Simulation summary

At the DFT (PBE) level, trigonal SbB5N6 [P3m1] shows a mass per unit volume of 4.878 g/cc, an average nearest-neighbour interatomic distance of 1.622 Å, an a-axis lattice constant of 2.674 Å and a c of 14.28 Å.
At the DFT (PBEsol) level, trigonal Ag2PdSn [P3m1] (lattice parameters set to Ag2CuSn values) shows a theoretical band gap of 0.00 eV.
At the WC level, monoclinic ordered PtPdGe0.5Si1.5 [Pm] shows a formation energy per atom of -0.57 eV/atom.
At the PBE+D3(BJ) level, alpha-LiAlO2 [R-3m] (+2% biaxial strain in the (0001) plane) shows a theoretical band gap of 5.90 eV.
According to DFT (PBE), cubic Hg3PO4Br [P213] (lattice parameters set to Hg3PO4Cl values) has a theoretical minimum vertical band gap of 2.600 eV.
At the AM05 level, orthorhombic Sr3HfF10 [Pmmm] (remark: doubtful) shows an average electron effective mass of 8.00 m_e.
According to DFT (PBE), trigonal In2AlP2Sb [P3m1] has a V/N of 27.4 A^3/atom.
According to PBE+U, orthorhombic RbVWO6 [Ima2] has an a-axis lattice constant of 7.067 Å, a b of 10.36 Å and a c of 7.346 Å.
At the DFT (LDA) level, B2 MgAu [Pm-3m] shows a density of states within about 0.2 eV of the Fermi energy of 0.260 states/eV per atom, an avg. Fermi velocity v_F of 13.43 10⁵ m/s, a direction-averaged ω_p of 9.068 eV and an orientation-averaged ρλ product of 8.569 10⁻¹⁶ Ω m².
As measured, unstrained PbHfO3 (perovskite, Pbam) has a band gap of 3.4 eV (optical measurement). At the DFT (PBE) level, antiferroelectric orthorhombic PbHfO3 (-0.5% strain applied along the [010] axis) shows a theoretical band gap of 2.76 eV.
At the DFT (PBEsol) level, PdTe2 [P-3m1] (+3.38% shear strain between [1-100] and [0001]) shows an average nearest-neighbour interatomic distance of 2.684 Å, a smallest first-neighbour distance of tellurium of 2.684 Å and a longest Te–neighbour distance in the first coordination sphere of 2.703 Å.
At the PBE+D3 level, thortveitite-type In2Si2O7 (uniaxial ε_[100] = +2.4%, ε_⊥ = 0) shows an average electron effective mass of 0.34 m_e.
At the PBE+D3(BJ) level, 2H-PbI2 (-3.6% (0001) biaxial strain) shows a perpendicular strain ε_⊥ along the (0001) normal of 3.498 %.
In experiments on unstrained WP (Pnma), the volume is 14.39 Å³/atom (diffraction). According to DFT (PBE), hexagonal WP [P-6m2] (+3% (0001) biaxial strain) has a V/N of 15.2 A^3/atom.
At the DFT (PBE) level, tetragonal Sr2ZrNbO6 [P4/mmm] shows a density of states within about 0.2 eV of the Fermi energy of 0.211 states/eV per atom.
According to DFT (PBEsol), orthorhombic LaPb2NbO6 [Amm2] has a V/N of 17.6 A^3/atom.
At the DFT (PBE) level, rhombohedral ordered In0.8Ga0.2Sb [R3m] (+0.5% strain applied along the [11-20] axis) (remark: doubtful: the k-mesh, or the interpolation on it, may be too coarse) shows a density of states within about 0.2 eV of the Fermi energy of 0.031 states/eV per atom.
At the PBE+SOC level, hexagonal HfSiC2 [P63mc] shows a formation energy per atom of -0.08 eV/atom.
According to PBE0@PBE, orthorhombic ordered AlP0.5As0.25Sb0.25 [Pmm2] (+0.5% strain applied along the [100] axis) has a theoretical band gap of 1.87 eV.
According to hybrid DFT (HSE06), orthorhombic CrNbO4 [Cmmm] (lattice parameters set to VNbO4 values) has a net magnetic moment μ of 0.50 μ_B/atom.
At the MACE-MPA-0 (machine-learned potential) level, orthorhombic LuSc6AlN8 [Pmm2] shows a formation energy per atom of -1.81 eV/atom.
At the CHGNet 0.3.0 (machine-learned potential) level, trigonal Mg3SSeTe [P3m1] (+1% strain applied along the [11-20] axis) shows a V/N of 27.8 A^3/atom.
At the DFT (PBEsol) level, rhombohedral YAlN2 [R-3m] shows a c13 of 97.39 GPa, a c33 of 419.3 GPa, a c44 of 107.8 GPa, a Poisson's ratio ν_H in the Hill approximation of 0.282, a polycrystalline longitudinal elastic wave velocity v_l of 7.934 km s⁻¹ and a polycrystalline shear wave velocity of 4.373 km s⁻¹.
According to HSE06@PBE, a freestanding sheet of Sn2GeSe6 (both in-plane lattice constants changed by +1.5%) has an electron affinity χ of 5.28 eV.